Formula; Space group; System; Method; Remark; Cell volume per atom [Å3/atom]; observed
EuGeSb2; P3m1; -; PBEsol; -; 32; -
ordered Sn0.75Ge0.25Se; Cm; -; LDA; -; 25; -
ordered Sn0.25Ge0.75S; Pm; -; LDA; -; 20; -
wurtzite ZnTe; P63mc; -; r2SCAN; -; 29; volume = 27.59 Å³/atom (diffraction)
ordered W0.75Mo0.25O3; Pmm2; +0.8% (001) biaxial strain; r2SCAN; -; 14; -
LuPb2AsO6; P4/mmm; -; PBEsol; -; 13; -
ZnNi2La; P63/mmc; -; PBE; -; 17; -
AlIn2As3; I-4m2; -; PBEsol; -; 26; -
MgGeN2; R-3m; -2% biaxial strain in the (0001) plane; PBEsol; -; 9; -
WC; Cmcm; -3.6% strain applied along the [100] axis; PBEsol; -; 11; unstrained WC (P-6m2): volume = 10.32 Å³/atom (diffraction)
SnC; Fm-3m; -; r2SCAN; -; 13; -
V2CrNbTa2C4; Pm; -; PBE; -; 11; -
Li8GeO6; P63cm; -; MACE-MPA-0+D3(BJ) (machine-learned potential); -; 9; volume = 9.37 Å³/atom (diffraction)
ZrSn2S5Se; P3m1; -; PBE+D3(BJ); -; 23; -
ordered SrZr0.5Ti0.5O3; P4/mmm; P = 10 GPa; rigid-ion Morse (force field); -; 13; -
Mg3As2; Pn-3m; +2.4% (001) biaxial strain; SCAN; -; 24; unstrained Mg3As2 (Pn-3m): volume = 22.70 Å³/atom (diffraction)
α-Bi2Mg3; -; -; LAK; -; 29; -
NbTaCN; P-6; -0.75% (11-20) biaxial strain; PBE; -; 12; -
fcc Cu; -; -; r2SCAN; -; 12; volume = 11.60 Å³/atom (diffraction)
Ir2MoZrSi2; Pmc21; P = 2 GPa; r2SCAN; -; 15; -
FeN; Fm-3m; -; MACE-MPA-0 (machine-learned potential); not the ground state; 9; FeN (F-43m): volume = 9.99 Å³/atom (diffraction)
Zn6GaBi; R-3m; -; PET-MAD-S 1.6 (machine-learned potential); -; 18; -
SnPbCs2I6; P4/m; -; LDA; -; 44; -
HfSnS2Se2; P3m1; -; PBE+D3(BJ); -; 24; -
CoFe2O4; Fd-3m; at 20 GPa; rigid-ion Morse (force field); -; 9; -
Sn2Ag3Ni3; R3m; P = 20 GPa; MACE-MPA-0 (machine-learned potential); -; 14; -
HfBaO2S; P4/mmm; -; RPBE; -; 19; -
BaSiO3; Amm2; +2% (001) biaxial strain; rigid-ion Morse (force field); -; 14; -
AuAg2Sn; Pmm2; +0.8% biaxial strain in the (010) plane; PET-OMAD-S (machine-learned potential); -; 19; -
ordered WSe1.75S0.25; Cm; -3% (001) biaxial strain; GFN1-xTB (tight binding); -; 18; -
WSSe; P-3m1; +3% (0001) biaxial strain; PET-OMat-S+D3(BJ) (machine-learned potential); -; 20; -
Ge2SiN4; Cc; +1.5% (001) biaxial strain; PET-OMAD-S (machine-learned potential); -; 11; -